DFT-r2SCAN run on orthorhombic In2Ga3Sb5 in F222, point defect Cd_Ga (site 2 of 2), site fraction 1/9 finished: substitution energy = 0.61 eV
AM05 run on Rb2GeAs2 in Ibam, neutral As vacancy, 30-atom cell finished: cell spin magnetic moment = 1.001 μ_B, maximum local spin moment = 0.149 μ_B
DFT-r2SCAN run on tetragonal HfRhNi2 in P4/mmm, point defect Ir_Rh, site fraction 1/8 finished: cell length a = 3.753 Å, c = 3.838 Å, ⟨d_NN⟩ (dopant site, 12-fold coordination) = 2.673 Å, volume change per atom = 0.154 %
DFT-HSE06 run on tetragonal BaCa3Se4 in P4/mmm finished: volume = 29.2 Å³/atom
HISS run on V3Mo2Pd in P4/mmm, neutral Mo-on-V antisite (next to 4 Mo, 4 Pd and 6 V), 24-atom cell finished: D(E) averaged from about 0.4 eV below to about 0.4 eV above E_F = 0.580 states/eV per atom
SevenNet-l3i5 (machine-learned potential) run on hexagonal Zr2SbP in P63/mmc, (11-20) facet, 9.5 Å thick film finished: surface energy per unit area = 1.44 J/m^2
DFT-r2SCAN run on tetragonal La3Zn2Al in P4/mmm, (110) facet, 13.0 Å thick film finished: mean nearest-neighbour distance = 3.167 Å, film thickness (nucleus to nucleus) = 10.57 Å, shortest interatomic contact = 3.111 Å
SevenNet-0 (machine-learned potential) run on trigonal Ga3AlP3Sb in P3m1, point defect Ni_Ga (site 2 of 6), site fraction 1/18 finished: substitution energy = -0.10 eV
r2SCAN+rVV10 run on orthorhombic Sc2S3 in Fddd, (100) facet, 3.7 Å thick film finished: surface energy per unit area = 1.00 J/m^2
DFT-PBEsol run on monoclinic Ba6PN2 in C2/m, (010) facet, 6.2 Å thick film finished: D(E) averaged from about 0.2 eV below to about 0.2 eV above E_F = 0.505 states/eV per atom
DFT-PBEsol run on hexagonal CrIr2 in P-62m, (10-10) facet, 6.2 Å thick film finished: net spin moment = 0.40 μB/atom
DFT-PBEsol run on La2ZnGe in Fm-3m, Gd substituting for La, 1 in 16 finished: cell length a = 7.353 Å, ⟨d_NN⟩ (dopant site, 8-fold coordination) = 3.123 Å, volume change per atom = -0.731 %
DFT-HSE06 run on monoclinic In6AlP2As5 in Cm finished: computed maximum gap around the Fermi energy = 0.819 eV, computed HOMO-LUMO energy gap ΔE_HL = 0.819 eV
DFT-r2SCAN run on tetragonal Zr2FePd in P4/mmm, (110) facet, 9.0 Å thick film finished: net spin moment = 0.15 μB/atom
PET-OMat-S (machine-learned potential) run on Ca4Zn3In in I4/mmm, (100) surface, 10.4 Å film finished: surface energy per unit area = 0.55 J/m^2
r2SCAN+rVV10 run on tetragonal CsRbNa2S2 in P4mm, point defect Li_Na, site fraction 1/8 finished: computed maximum gap around the Fermi energy = 3.017 eV, computed HOMO-LUMO energy gap ΔE_HL = 3.017 eV
DFT-r2SCAN run on Mg2HfSnO6 in R3, Zr substituting for Hf, 1 in 4 finished: substitution energy = 0.26 eV
optB86b-vdW run on cubic Sc2Ir in Fd-3m, point defect W_Sc (6-fold site), site fraction 1/16 (remark: doubtful: it includes the strain energy of another functional's geometry) finished: substitution energy = 1.24 eV
PET-OMat-S (machine-learned potential) run on Fe4CoNi11 in P4/mmm finished: compression modulus = 162 GPa
DFT-r2SCAN run on rock salt InAs, point defect Fe_i^{0}, 32-atom supercell, In-rich conditions (remark: doubtful) finished: formation energy E_f = -0.56 eV
DFT-HSE06 run on tetragonal Co5Ga4Al in P4/mmm, (110) facet, 8.0 Å thick film (remark: doubtful: it includes the strain energy of another functional's geometry) finished: surface energy per unit area = 1.91 J/m^2
DFT-r2SCAN run on Y2Ru2O7 pyrochlore finished: D(E) averaged from about 0.4 eV below to about 0.4 eV above E_F = 0.246 states/eV per atom, spin polarization ratio near the Fermi energy = -95.54 %, maximum local spin moment = 1.360 μ_B; vs expt.: ordered moment = 1.36 μB (cubic pyrochlore, for Ru, neutron powder diffraction)
MACE-MPA-0 (machine-learned potential) run on AuCu3-type NpPd3, point defect Va_Pd^{0}, 32-atom supercell, Pd-rich conditions finished: formation energy E_f = 1.74 eV
rMS-RPBEl run on cubic FeRh2In in Fm-3m finished: net spin moment = 1.08 μB/atom